Cd1 Mo1 O6 Te1, free-standing 2D crystal, uniaxial ΔL/L0 = +3% along the in-plane direction orthogonal to a shortest lattice vector | PBE0@PBE | theoretical band gap: 5.36 eV
C4 Cs4 Cu1 Rh1 [P-3m1, no. 164] | DFT-PBE | theoretical band gap: 1.00 eV
orthorhombic SiS2 [Ibam], +0.8% biaxial strain in the (001) plane | PBE+D3(BJ) | theoretical band gap: 2.65 eV
ordered Cd0.5Zn0.5S0.5Se0.5 [P3m1, no. 156], +3.6% strain applied along the [0001] axis | HSEsol | theoretical band gap: 1.35 eV [observed: Cd0.5Zn0.5S0.5Se0.5 (wurtzite, P63mc): band gap 2.43 eV (film, 300 K, optical transmission)]
ordered GaP0.875Sb0.125 [Cm, no. 8], +4.5% axial strain along [010] at fixed cross-section | HSE06@PBE | theoretical band gap: 0.88 eV
Cl1 Cu1 Te2, free-standing 2D crystal | DFT-PBEsol | theoretical band gap: 0.91 eV
O3 Sr1 Ti1 [P4mm, no. 99] | hybrid DFT (HSE06) | theoretical band gap: 3.29 eV [observed: O3 Sr1 Ti1 (perovskite): band gap 3.2 eV (indirect, approximate)]
GeHf2O6 [C222], +1.5% biaxial strain in the (100) plane, other dimensions held | r2SCAN+rVV10 | theoretical band gap: 4.67 eV